Simulation summary

monoclinic InGaO3 in C2/m by HSE06 => theoretical band-gap energy 3.5 eV; vs measured: band gap = 3.3 eV (β-Ga2O3 type, approximate)
CrF₃ (chromium trifluoride) in R3̄c by PBEsol => theoretical band-gap energy 1.1 eV
Bi2BrI2Cl3, sheet by HSE06@PBE => theoretical band-gap energy 3.7 eV
Ge₂Sb₂Te₅ (GST-225) in Cm, (010) slab, 6.1 Å film by HSE06 => theoretical band-gap energy 1.0 eV; vs measured: bulk Ge2Sb2Te5 (amorphous): optical gap = 0.7 eV (Tauc gap, r = 2, approximate, Tauc plot)
In₃Ga₂P₃As₂ (112̄0) in R3m, 6.1 Å film by PBEsol => theoretical band-gap energy 0.4 eV
ZrSSe (110) in Imma, 5.3 Å film by RPBE => theoretical band-gap energy 1.2 eV; vs measured: ZrSSe (P-3m1): band gap = 1.46 eV (single crystal, n-type, approximate)
MgHfN₂ in I4̄2d by HSE06@PBE => theoretical band-gap energy 3.7 eV
rock-salt ZnO in Fm-3m by PBE (remark: doubtful) => theoretical band-gap energy 0.7 eV; vs measured: ZnO (hexagonal): band gap = 3.2 eV (300 K, direct)
Al₂TeSe in R3m, 2D sheet, 1 layer by HSE06@PBE => theoretical band-gap energy 2.2 eV
PtSn4-type IrSn₄ by r2SCAN+SOC => theoretical band-gap energy 0.0 eV; vs measured: IrSn4 (I41/acd): band gap = 0 eV (a metal, no gap)
Zn₂SSe in P3m1 by PBE+D4 => theoretical band-gap energy 1.5 eV
1T-hafnium diselenide by HSE03 => theoretical band-gap energy 0.8 eV; vs measured: band gap = 1.1 eV
GeBi₂Te₄ in R3m by HSE06 (remark: doubtful: the step to a band edge, which was taken from another method's bands, may not hold here) => theoretical band-gap energy 0.4 eV; vs measured: GeBi2Te4 (R-3m): band gap = 0.2 eV (0 K)
W₂MoS₆ in Cm, 2D sheet, 3 layers by PBE+D3(BJ) => theoretical band-gap energy 1.1 eV
LiSi₂N₃ in Cmc2₁ by PBE0@PBE => theoretical band-gap energy 7.2 eV; vs measured: optical gap = 6.4 eV (the energy of exciton creation, at an unstated temperature, by diffuse reflectance)
wurtzite boron phosphide in P6₃mc by HSE06@PBE => theoretical band-gap energy 1.6 eV; vs measured: BP (phase not stated): band gap = 2.1 eV (indirect, approximate)
HfZrO4 in I41/a by HSE06@PBE => theoretical band-gap energy 6.3 eV
LaPd2As2 in I4/mmm, (100) surface, 10.6 Å film by LDA => theoretical band-gap energy 0.0 eV; vs measured: bulk LaPd2As2 (ThCr2Si2 type, collapsed tetragonal, I4/mmm): band gap = 0 eV (a metal, no gap)
In₄Ga₄Se₅S₃, 2D sheet by HSE03 => theoretical band-gap energy 2.2 eV
ferroelectric LN (112̄0), 7.8 Å film by HSE06@PBE => theoretical band-gap energy 4.9 eV; vs measured: bulk LiNbO3 (R3c): optical gap = 3.7 eV (single crystal)
TaSi3C4 in P3m1 by GFN1-xTB (tight binding) => theoretical band-gap energy 0.0 eV
Ga2Te3 in Cc by HSE06@PBE => theoretical band-gap energy 1.2 eV; vs measured: Ga2Te3 (defect zincblende, F-43m): band gap = 1.35 eV
Sr2MgB2O6 in C2/m, (100) surface, 7.9 Å film by RPBE (remark: doubtful) => theoretical band-gap energy 3.8 eV; vs measured: bulk Sr2MgB2O6 (C2/m): optical gap = 7.21 eV (single crystal, UV cut-off edge in transmission)
PtSTe (112̄0) in P3m1, 5.8 Å film by PBEsol => theoretical band-gap energy 0.0 eV